Computed values

silver bismuth diselenide in No. 141
functional: WC
remark: doubtful: it includes the strain energy of another functional's geometry
energy relative to the P4/mmm structure: -48.76 meV/atom

SiPBr in No. 46, +3% [001] uniaxial strain
functional: PBE+D3(BJ)
computed smallest direct gap: 1.223 eV

B2 TiFe, (001)-plane biaxial strain: +2.4%
functional: r2SCAN
volume: 13.2 Å³ per atom
measured: unstrained TiFe (Pm-3m): volume 13.18 Å³/atom (diffraction)

LaAgTa2O7 in I-4m2, -2% uniaxial strain along [110]
functional: PBEsol
computed band gap: 1.40 eV